Calculated properties

Q: What does PBEsol give for the Hg_Al defect (site 1 of 2) in InGa3Al2N6 in P3m1 (1-in-6 replacement) (remark: doubtful: the moment doesn't fit the electron count, so bands are partly filled on this k-mesh)?
A: The net spin magnetic moment per cell is 0.752 μB and the maximum site-projected spin moment is 0.089 μB.

Task: estimate the PBEsol result for Pt2AgCu3 in Amm2.
Answer: average DOS within approximately ±0.2 eV of the Fermi level 0.365 states/eV per atom

Q: What does rev-vdW-DF2 give for a 2D form of SnPtS2Se2 in P2/m (2 layers thick)?
A: The electron effective mass is 0.74 mₑ.

Task: estimate the r2SCAN result for the neutral V_In defect (site 4 of 5) in ordered InP0.2As0.8 in Cm (30-atom host supercell, chemical potentials taken from the elemental phases) (remark: doubtful).
Answer: defect formation enthalpy ΔHf 3.94 eV

Task: estimate the optB88-vdW result for the ordered Hg0.8Zn0.2Te (100) surface in Imm2 (d_slab = 9.0 Å).
Answer: calculated band gap 1.12 eV

Q: What does PBE give for the (100) surface of ZrTiO4 in C2 (9.7 Å film)?
A: The calculated min. direct gap is 3.006 eV.
Experiment gives bulk ZrTiO4 (alloy, Pbcn) a band gap of 3.65 eV (diffuse reflectance at room temperature).

Task: estimate the LDA result for GeSb2S2Te2 in R3m (remark: doubtful: it includes the strain energy of another functional's geometry).
Answer: ΔEf -0.15 eV atom⁻¹

Q: What does MACE-MPA-0 (machine-learned potential) give for MoWCr2Si8 in P-1?
A: The ΔEf is -0.35 eV atom⁻¹.

Q: What does PET-OMat-S (machine-learned potential) give for the CoNiGe2Si2 (11-20) surface in R3m (d_slab = 3.9 Å)?
A: The surface energy γ is 1.14 J/m^2.

Task: estimate the PBE result for HfTiGeSi3 in C2.
Answer: average DOS within approximately ±0.2 eV of the Fermi level 0.346 states/eV per atom

Q: What does rev-vdW-DF2 give for a neutral W interstitial in W3MoSe6Te2 in P-6m2 (36-atom cell) (remark: doubtful: the cells may differ in a second way, such as a distortion that only some of them made, so their differences needn't come from the stated change)?
A: The calculated HOMO-LUMO gap is 0.000 eV.

Task: estimate the PBEsol result for a (11-20)-cut slab of aluminum antimonide (approximately 11 Å thick, with P on the outermost Sb sites).
Answer: electron affinity (EA) 4.08 eV

Q: What does r2SCAN give for IrWO5 in Amm2?
A: The a is 3.760 angstrom, the b-axis lattice constant is 3.922 angstrom and the unit-cell parameter c is 12.34 angstrom.

Task: estimate the RPBE result for the Ga_Si defect (site 4 of 4) in GeSnSi4N8 in P1 (1-in-8 replacement) (remark: doubtful).
Answer: net spin magnetic moment per cell 0.459 μB and maximum site-projected spin moment 0.047 μB

Q: What does r2SCAN+D3(BJ) give for the As_S defect (site 3 of 3) in ordered HfS1.5Se0.5 in P3m1 (1-in-12 replacement) (remark: doubtful)?
A: The net spin magnetic moment per cell is 0.222 μB and the maximum site-projected spin moment is 0.050 μB.

Task: estimate the PBE result for the (100) surface of LaPd2Sb2 in P4/nmm (4.7 Å film).
Answer: average DOS within approximately ±0.2 eV of the Fermi level 0.591 states/eV per atom

Task: estimate the LDA result for a (100) film of SnGeO4 (about 10 Å thick ({110} on the underlying tetragonal axes)).
Answer: electron affinity (EA) 7.45 eV

Q: What does PBE+D3(BJ) give for a 2D form of SnPt2SSe5 in Cm (1L nanosheet)?
A: The cleaving energy is 0.49 J/m^2.

Q: What does PBEsol give for the HfMoN2 (11-20) surface in P-6m2 (d_slab = 8.8 Å)?
A: The WF is 4.06 eV.

Task: estimate the PBE result for WC-type NbN in P-6m2.
Answer: mean atomic volume 11.1 Å^3/atom
In the lab, it shows a volume of 10.44 Å³/atom (diffraction).

Q: What does PBE give for Ti substituting for Sc in ScRu2 in P63/mmc (25% Ti) (remark: doubtful: the average over energy may be far from the value at the Fermi level itself, and can even change the other way)?
A: The average DOS within approximately ±0.4 eV of the Fermi level is 1.078 states/eV per atom.

Task: estimate the PBE result for the neutral O_i defect in alpha-bismuth (32-atom host supercell, chemical potentials taken from the elemental phases).
Answer: defect formation enthalpy ΔHf -0.66 eV

Q: What does PET-OMAD-S (machine-learned potential) give for the ordered Hf0.5Zr0.5N (11-20) surface in P-6m2 (d_slab = 6.2 Å)?
A: The surface energy γ is 2.48 J/m^2.

Task: estimate the PBE result for the Cd3Zn2S3Se2 (11-20) surface in R3m (d_slab = 8.1 Å).
Answer: IP 5.87 eV

Q: What does PBEsol give for Mg3F2Br4 in I4/mmm?
A: The ΔEf is -2.11 eV atom⁻¹.

Q: What does PBE give for the body-centered cubic molybdenum (111) surface (d_slab = 6.3 Å)?
A: The surface energy γ is 3.12 J/m^2.
Experimentally, Mo (Im-3m) has a mean surface energy of 1.96 J/m² (solid-vapor, at the melting point).

Q: What does HSE06@PBE give for the ordered Ga0.5Al0.5Sb (010) surface in Pmc21 (d_slab = 22.7 Å)?
A: The calculated band gap is 1.06 eV.

Q: What does PBEsol give for the CuPt-ordered GaP0.5As0.5 (11-20) surface (d_slab = 7.8 Å)?
A: The electron affinity (EA) is 4.17 eV.

Task: estimate the r2SCAN result for the neutral N_i defect in WTaN2 in P-6m2 (36-atom supercell).
Answer: average DOS within approximately ±0.4 eV of the Fermi level 0.336 states/eV per atom

Q: What does PBEsol give for the wurtzite Si0.5Ge0.5 (10-10) surface (d_slab = 6.8 Å, hydrogen termination)?
A: The calculated band gap is 0.97 eV.
Experiment gives Si0.5Ge0.5 (alloy, amorphous) an optical gap of 1.43 eV (film, hydrogenated a-Si,Ge:H, about 50 at.% Ge, magnetron sputtered, Tauc plot).

Q: What does r2SCAN give for a neutral Mg vacancy in rutile MgF2 in P42/mnm (24-atom cell) (remark: doubtful: the cell, or its vacuum, may be too small for this result)?
A: The largest displacement magnitude among host-lattice atoms is 0.249 angstrom.

Task: estimate the PBEsol result for a neutral Ta vacancy (site 2 of 2) in HfTa2NbC4 in P2/m (32-atom cell).
Answer: mean outward displacement of first-shell atoms from the defect site 0.041 angstrom and largest displacement magnitude among host-lattice atoms 0.085 angstrom